Simulation summary

[DFT (LDA)] B1 niobium carbide, (001) surface, 11.2 Å thick layer: electronic density of states near the Fermi level (within about 0.2 eV) = 0.379 states/eV per atom
[DFT-PBE] orthorhombic AlGaTi2 (Pmmm): electronic density of states near the Fermi level (within about 0.2 eV) = 0.840 states/eV per atom, ⟨vF⟩ = 3.212 10⁵ m/s, Hill shear modulus = 68.85 GPa, isotropic Young's modulus in the Voigt–Reuss–Hill (VRH) scheme = 172.7 GPa, Hill-averaged Poisson ratio = 0.255, longitudinal wave velocity of the polycrystalline aggregate = 6.473 km s⁻¹
[revPBE] orthorhombic GeNiPtSi (Pmc2_1): electronic density of states near the Fermi level (within about 0.2 eV) = 0.278 states/eV per atom
[DFT-PBE] fcc nickel: electronic density of states near the Fermi level (within about 0.2 eV) = 1.698 states/eV per atom, ⟨vF⟩ = 2.772 10⁵ m/s, electron spin polarization in an energy window around EF = -79.83 %, maximum spin magnetic moment on a single atom = 0.649 μ_B [experiment: ordered moment 0.6 μB (for Ni, reduced to saturation at 0 K)]
[DFT-PBE] WGeSi (I4mm): electronic density of states near the Fermi level (within about 0.2 eV) = 0.177 states/eV per atom, ⟨vF⟩ = 4.777 10⁵ m/s, Hill shear modulus = 155.6 GPa, isotropic Young's modulus in the Voigt–Reuss–Hill (VRH) scheme = 369.1 GPa, c11 = 359.2 GPa, c12 = 125.2 GPa
[DFT-PBEsol] cubic CoMnNi2 (F-43m), (110) surface, 4.0 Å thick layer (remark: doubtful): electronic density of states near the Fermi level (within about 0.2 eV) = 1.170 states/eV per atom
[PW91] MoC (P63/mmc), (10-10) surface, 7.5 Å film: electronic density of states near the Fermi level (within about 0.2 eV) = 0.417 states/eV per atom
[DFT-r2SCAN] hexagonal AlCCrNb (P-6m2), (11-20) surface, 6.0 Å thick layer: electronic density of states near the Fermi level (within about 0.2 eV) = 0.537 states/eV per atom, electron spin polarization in an energy window around EF = 19.27 %, maximum spin magnetic moment on a single atom = 2.770 μ_B